Computed values

PET-MAD-S 1.6 (machine-learned potential) predicts that triclinic Cs$_4$Se$_2$TeS$_3$ (P1, triclinic) (P1 order with 25% unlike pairs) (remark: doubtful: a label or description may not fit the structure that was computed) has a total energy minus that of the P1 configuration in which 75% of pairs are unlike of -0.233 meV atom⁻¹.

PET-MAD-S 1.6 (machine-learned potential) predicts that tetragonal silicon disulfide (I-42d, tetragonal) has an atomic volume of 22.4 Å³/atom. Experimentally, SiS2 (I-42d) has a volume of 21.34 Å³/atom (diffraction).